DFT results

Q: What does PET-OMat-S (machine-learned potential) give for Pt10PbGeP2 (I4/mmm)?
A: The shear modulus (Hill average) is 31.12 GPa, the Young's modulus (Hill average) is 88.28 GPa, the highest zone-centre vibration of the computed cell is 336.0 cm⁻¹, the Poisson's ratio (Hill average) is 0.418, the longitudinal speed of sound in a polycrystal is 3.644 km/s and the transverse speed of sound in a polycrystal is 1.364 km/s.

Q: What does DFT-HSE06 give for the (110) surface of LaYCu2 (Fm-3m) (5.0 Å film)?
A: The work function is 2.80 eV.

Task: estimate the DFT-PBEsol result for a neutral Ge-on-Hf antisite defect (GeHf) in Hf2NbGe (P4/mmm, No. 123) (32 atoms per supercell).
Answer: density of states within about 0.4 eV of the Fermi level 0.803 states/eV per atom

Q: What does DFT-r2SCAN give for LuHOSe (100) (P21/m, No. 11) (5.1 Å thick layer)?
A: The electron affinity is 2.54 eV.

Q: What does DFT-r2SCAN give for a neutral Pb vacancy (site 1 of 3) in Pb4S3Te (Amm2) (32-atom cell)?
A: The mean outward shift of the defect site's first shell of neighbours is 0.032 Å and the largest shift of a host atom is 0.159 Å.

Q: What does DFT-PBEsol give for EuRhAl4SiGe (I4/mmm, No. 139)?
A: The volume is 17.9 Å³ per atom.

Q: What does rVV10 give for Ga replacing Pt (GaPt) (next to 5 Se and 1 Te) in Ti2Pt2Se7Te (Pm, No. 6) (substituted fraction x = 1/4)?
A: The density of states within about 0.4 eV of the Fermi level is 0.517 states/eV per atom.

Task: estimate the DFT (LDA) result for SrIrZn2 (10-10) (R-3m, No. 166) (9.9 Å thick layer) (remark: doubtful: it includes the strain energy of another functional's geometry).
Answer: surface energy 1.82 J/m²

Q: What does r2SCAN+SOC give for a neutral Rh vacancy in MgMoRh2 (P4/mmm) (32-atom cell, from the pure elements) (remark: doubtful: it includes the strain energy of another functional's geometry)?
A: The formation energy is 2.52 eV.

Q: What does rMS-RPBEl give for Sr2RuH6 (Fm-3m, No. 225)?
A: The volume is 12.6 Å³ per atom.
Experiment gives Sr2RuH6 (Fm-3m) a volume of 12.19 Å³/atom (diffraction).

Q: What does HSE06+D3(BJ) give for a 2D form of Te2SeO7 (Pmn21, No. 31) (1-layer slab)?
A: The electron affinity is 4.57 eV.

Task: estimate the DFT-r2SCAN result for Li substituting for V in A15 V3Pd (Pm-3n) (1 in 24).
Answer: lattice constant a 4.777 Å, mean distance from the doped site to its 14 nearest neighbours 2.781 Å and change in volume per atom -0.228 %

Q: What does vdW-DF3-opt2 give for Cd4Si3GeP4As4 (P1, No. 1) (remark: doubtful: it includes the strain energy of another functional's geometry)?
A: The energy of mixing from CdSiPAs and CdGePAs in the Cc structure is 0.846 meV/atom.

Task: estimate the r2SCAN-L result for a neutral missing N atom (VN) (site 4 of 5) in Sc2GaAl2N5 (R3m, No. 160) (40 atoms per supercell).
Answer: calculated widest gap near the Fermi level 0.909 eV and calculated gap between filled and empty levels 0.000 eV

Q: What does DFT-PBEsol give for the (110) surface of Ta2MoCo (P4/mmm) (8.9 Å film)?
A: The surface energy is 2.66 J/m².

Task: estimate the DFT-r2SCAN result for Pb4SnSTe4 (010) (Cm, No. 8) (9.1 Å thick layer).
Answer: calculated smallest direct gap 1.118 eV

Task: estimate the DFT (LDA) result for the (001) surface plane of ullmannite (nickel antimonide sulfide) (5.9 Å thick layer).
Answer: density of states within about 0.2 eV of the Fermi level 0.645 states/eV per atom

Q: What does DFT-r2SCAN give for Ti2MoGe2Si4 (001) (C222, No. 21) (6.5 Å thick layer)?
A: The density of states within about 0.2 eV of the Fermi level is 0.831 states/eV per atom.

Task: estimate the DFT-r2SCAN result for a (110) film of ScPtSn (about 9 Å thick, with Au for the outermost Pt).
Answer: work function 4.28 eV

Task: estimate the DFT-HSE06 result for Sn replacing Ga (SnGa) in Sc3RuGa2Al3 (P31m, No. 157) (substituted fraction x = 1/6).
Answer: density of states within about 0.4 eV of the Fermi level 0.357 states/eV per atom

Task: estimate the DFT-PBEsol result for the (001) surface of InAu3Sn (Pmmn) (9.8 Å film).
Answer: density of states within about 0.2 eV of the Fermi level 0.404 states/eV per atom

Q: What does DFT-r2SCAN give for Ca2Pd2Si (Fdd2, No. 43)?
A: The lattice constant a is 9.917 Å, the lattice constant b is 15.13 Å and the lattice constant c is 5.598 Å.

Q: What does DFT-r2SCAN give for O replacing N (ON) in Ti6N (P-31m, No. 162) (substituted fraction x = 1/4)?
A: The density of states within about 0.4 eV of the Fermi level is 0.811 states/eV per atom.

Task: estimate the DFT-r2SCAN result for SiO2 (silicon(IV) oxide) (I41/amd, No. 141).
Answer: volume 8.5 Å³ per atom
In experiments on SiO2 (P3221), the volume is 12.56 Å³/atom (diffraction).